Calculated properties

[GGA-PBE] rhombohedral Au2InSnSb2 (R3m), uniaxially strained by +1.5% along [0001]: lattice parameter along the a axis = 4.875 Å, c lattice constant = 23.00 Å, ρ = 9.167 g cm⁻³, mean distance to the closest neighbouring atom = 2.905 Å, min. Sn–1NN distance = 2.878 Å, maximum distance from Sn to its first-shell neighbors = 3.425 Å
[GGA-PBEsol] monoclinic ordered Hf0.5Ti0.5O2 (C2/m), +2.4% equibiaxial strain in (001): lattice parameter along the a axis = 11.01 Å, b = 3.971 Å, c lattice constant = 7.644 Å, ρ = 6.243 g cm⁻³, mean distance to the closest neighbouring atom = 1.965 Å, min. Hf–1NN distance = 2.035 Å; vs measured: unstrained Hf0.5Ti0.5O2 (Pbcn): density 7.21 g/cm³
[r²SCAN] orthorhombic NaLaZr2O6 (Pmma), +1.2% equibiaxial strain in (010): lattice parameter along the a axis = 5.837 Å, b = 8.091 Å, c lattice constant = 5.799 Å, ρ = 5.340 g cm⁻³, mean distance to the closest neighbouring atom = 2.148 Å, min. O–1NN distance = 2.023 Å
[GGA-PBE] Sc2InN3 (Immm): lattice parameter along the a axis = 3.250 Å, b = 4.583 Å, c lattice constant = 9.675 Å, ρ = 5.687 g cm⁻³, mean distance to the closest neighbouring atom = 2.244 Å
[DFT-LDA] ScCu2InO4 (C2/m), -2% biaxial strain in the (001) plane: lattice parameter along the a axis = 11.25 Å, b = 3.159 Å, c lattice constant = 5.696 Å, ρ = 5.795 g cm⁻³, mean distance to the closest neighbouring atom = 1.867 Å, min. In–1NN distance = 2.134 Å
[GGA-PBE] monoclinic Mn3Co2Pt5 (P2/m): lattice parameter along the a axis = 4.612 Å, b = 2.796 Å, c lattice constant = 11.11 Å, ρ = 14.63 g cm⁻³, mean distance to the closest neighbouring atom = 2.670 Å, angle β between the conventional lattice vectors a and c = 94.68 degrees
[GGA-PBEsol] tetragonal MoCSi (I4mm), -0.8% equibiaxial strain in (001): lattice parameter along the a axis = 2.853 Å, c lattice constant = 8.304 Å, ρ = 6.684 g cm⁻³, mean distance to the closest neighbouring atom = 2.264 Å, min. C–1NN distance = 2.172 Å, maximum distance from C to its first-shell neighbors = 2.172 Å
[GGA-PBEsol] orthorhombic tridymite (silicon(IV) oxide) (C2221): lattice parameter along the a axis = 4.990 Å, b = 8.840 Å, c lattice constant = 8.322 Å, ρ = 2.174 g cm⁻³, mean distance to the closest neighbouring atom = 1.614 Å, shortest interatomic distance involving Si = 1.609 Å; vs measured: a = 5.034, b = 8.755, c = 8.212 Å (diffraction, on the paper's own axes), density 2.26 g/cm³ (α-tridymite)
[PBE+D3(BJ)] α-tin(II) oxide (P4/nmm): lattice parameter along the a axis = 3.838 Å, c lattice constant = 4.748 Å, ρ = 6.396 g cm⁻³, mean distance to the closest neighbouring atom = 2.243 Å, min. O–1NN distance = 2.243 Å, maximum distance from O to its first-shell neighbors = 2.243 Å; vs measured: a = 3.79, c = 4.83 Å (romarchite), density 6.446 g/cm³ (tetragonal, 273 K)
[GGA-PBEsol] wurtzite aluminium antimonide: lattice parameter along the a axis = 4.350 Å, c lattice constant = 7.158 Å, ρ = 4.212 g cm⁻³, mean distance to the closest neighbouring atom = 2.668 Å, min. Al–1NN distance = 2.668 Å, maximum distance from Al to its first-shell neighbors = 2.678 Å; vs measured: AlSb (cubic, F-43m): density 4.26 g/cm³ (298 K)
[GGA-PBE] CoVFeSi2 (Pbcm): lattice parameter along the a axis = 7.054 Å, b = 6.908 Å, c lattice constant = 4.857 Å
[GGA-PBE] tetragonal HgMnTe2 (P-4m2): lattice parameter along the a axis = 4.570 Å, c lattice constant = 6.415 Å, ρ = 6.330 g cm⁻³, mean distance to the closest neighbouring atom = 2.753 Å, min. Te–1NN distance = 2.712 Å, maximum distance from Te to its first-shell neighbors = 2.876 Å
[GGA-PBE] monoclinic TaNbSe3 (P21/m): lattice parameter along the a axis = 6.650 Å, b = 3.434 Å, c lattice constant = 9.263 Å, ρ = 8.270 g cm⁻³, mean distance to the closest neighbouring atom = 2.585 Å, angle β between the conventional lattice vectors a and c = 104.2 degrees
[GGA-PBEsol] SnTeO4 (Cmmm): lattice parameter along the a axis = 6.967 Å, b = 6.982 Å, c lattice constant = 3.307 Å, ρ = 6.407 g cm⁻³, mean distance to the closest neighbouring atom = 2.100 Å
[rev-vdW-DF2] tetragonal ordered Sn0.5Ge0.5O (P4/nmm): lattice parameter along the a axis = 3.730 Å, c lattice constant = 9.223 Å, ρ = 5.781 g cm⁻³, mean distance to the closest neighbouring atom = 2.165 Å, min. O–1NN distance = 2.111 Å, maximum distance from O to its first-shell neighbors = 2.218 Å
[GGA-PBE] Cu2ZnSnS4 (I-42m), -1% uniaxial strain along [001]: lattice parameter along the a axis = 5.488 Å, c lattice constant = 10.86 Å, ρ = 4.461 g cm⁻³, mean distance to the closest neighbouring atom = 2.344 Å, min. Zn–1NN distance = 2.373 Å, maximum distance from Zn to its first-shell neighbors = 2.373 Å; vs measured: unstrained Cu2ZnSnS4 (kesterite, I-42m): a = 5.427, c = 10.848 Å (powder, X-ray diffraction), density 4.54 g/cm³ (powder, measured density, not X-ray, direct density measurement)
[GGA-PBEsol] ilmenite-type lithium metaarsenate, +1.6% equibiaxial strain in (0001): lattice parameter along the a axis = 4.924 Å, c lattice constant = 14.16 Å, ρ = 4.351 g cm⁻³, mean distance to the closest neighbouring atom = 1.887 Å, min. As–1NN distance = 1.854 Å, maximum distance from As to its first-shell neighbors = 1.882 Å; vs measured: unstrained LiAsO3 (C2/c): density 3.66 g/cm³ (single crystal, pycnometry); unstrained LiAsO3 (R-3): a = 4.808, c = 14.21 Å (diffraction)
[GGA-PBE] monoclinic Ta2NbC3 (C2/m), uniaxially strained by +1.6% along [001]: lattice parameter along the a axis = 16.40 Å, b = 3.155 Å, c lattice constant = 5.572 Å, ρ = 12.01 g cm⁻³, mean distance to the closest neighbouring atom = 2.235 Å, min. Ta–1NN distance = 2.229 Å
[GGA-PBE] orthorhombic ordered NbW0.5Mo1.5 (Cmm2): lattice parameter along the a axis = 3.206 Å, b = 4.545 Å, c lattice constant = 13.60 Å, ρ = 11.02 g cm⁻³, mean distance to the closest neighbouring atom = 2.752 Å, min. W–1NN distance = 2.728 Å
[GGA-PBE] tetragonal PbSn (I-4m2): lattice parameter along the a axis = 6.114 Å, c lattice constant = 3.305 Å, ρ = 8.760 g cm⁻³, mean distance to the closest neighbouring atom = 3.167 Å
[GGA-PBE] trigonal Al2NP (P3m1), under 15 GPa pressure: lattice parameter along the a axis = 3.365 Å, c lattice constant = 11.19 Å, ρ = 2.996 g cm⁻³, mean distance to the closest neighbouring atom = 2.000 Å, min. N–1NN distance = 1.849 Å, maximum distance from N to its first-shell neighbors = 1.990 Å
[PBE+D3(BJ)] monoclinic ordered WS0.75Se1.25 (Cm), +1.5% equibiaxial strain in (100): lattice parameter along the a axis = 25.61 Å, b = 3.280 Å, c lattice constant = 5.679 Å, ρ = 8.755 g cm⁻³, mean distance to the closest neighbouring atom = 2.471 Å, min. Se–1NN distance = 2.538 Å
[r²SCAN] LiNbO3-type InFeO3 (remark: not the ground state): lattice parameter along the a axis = 5.302 Å, c lattice constant = 14.14 Å, ρ = 6.330 g cm⁻³, mean distance to the closest neighbouring atom = 1.978 Å, min. O–1NN distance = 1.941 Å, maximum distance from O to its first-shell neighbors = 2.239 Å
[GGA-PBEsol] rhombohedral SnSSe (R3m): lattice parameter along the a axis = 7.499 Å, c lattice constant = 18.32 Å, ρ = 5.131 g cm⁻³, mean distance to the closest neighbouring atom = 2.622 Å, min. Sn–1NN distance = 2.576 Å, maximum distance from Sn to its first-shell neighbors = 2.711 Å
[GGA-PBEsol] Ag2CuSn (P21/m), +1% uniaxial strain along [001]: lattice parameter along the a axis = 4.860 Å, b = 4.557 Å, c lattice constant = 6.071 Å, ρ = 9.830 g cm⁻³, mean distance to the closest neighbouring atom = 2.738 Å, min. Cu–1NN distance = 2.693 Å
[GGA-PBEsol] cubic ordered Sn0.5Si0.5O2 (F-43m), under 1 GPa pressure: lattice parameter along the a axis = 8.117 Å, ρ = 2.618 g cm⁻³, mean distance to the closest neighbouring atom = 1.665 Å, min. O–1NN distance = 1.619 Å, maximum distance from O to its first-shell neighbors = 1.619 Å, relative volume change = -0.889 %
[GGA-PBEsol] orthorhombic FeAgSi2 (Pmn21), under 6 GPa pressure: lattice parameter along the a axis = 3.104 Å, b = 5.559 Å, c lattice constant = 6.152 Å, ρ = 6.880 g cm⁻³, mean distance to the closest neighbouring atom = 2.325 Å
[r²SCAN] 8H-ZnS (P63mc), +2.4% biaxial strain in the (0001) plane: lattice parameter along the a axis = 3.901 Å, c lattice constant = 24.55 Å, ρ = 4.002 g cm⁻³, mean distance to the closest neighbouring atom = 2.340 Å, min. Zn–1NN distance = 2.337 Å, maximum distance from Zn to its first-shell neighbors = 2.368 Å; vs measured: unstrained ZnS (8H, P63mc): a = 3.82, c = 24.96 Å; unstrained ZnS (phase not stated): density 4100 kg/m³ (Ag-activated scintillator)
[GGA-PBEsol] germanium(II) sulfide, two-dimensional (2D) nanosheet, -1.2% in-plane uniaxial strain perpendicular to the shortest lattice vector: lattice parameter along the a axis = 3.756 Å, mean distance to the closest neighbouring atom = 2.374 Å, height difference Δz between the highest and lowest atoms = 2.407 Å, min. S–1NN distance = 2.374 Å, maximum distance from S to its first-shell neighbors = 2.513 Å, in-plane lateral strain = 0.561 %
[GGA-PBEsol] RhCo (R-3m), at 3 GPa: lattice parameter along the a axis = 2.597 Å, c lattice constant = 12.46 Å, ρ = 11.08 g cm⁻³, mean distance to the closest neighbouring atom = 2.561 Å, min. Rh–1NN distance = 2.561 Å, maximum distance from Rh to its first-shell neighbors = 2.597 Å
[GGA-PBE] orthorhombic NbNiSi (Pnma): lattice parameter along the a axis = 6.248 Å, b = 3.689 Å, c lattice constant = 7.111 Å
[GGA-PBEsol] tetragonal barium calcium tungsten oxide (I4/m): lattice parameter along the a axis = 5.886 Å, c lattice constant = 8.429 Å, ρ = 6.761 g cm⁻³, mean distance to the closest neighbouring atom = 2.130 Å, min. O–1NN distance = 1.931 Å, maximum distance from O to its first-shell neighbors = 1.934 Å; vs measured: a = 5.937, c = 8.402 Å (diffraction)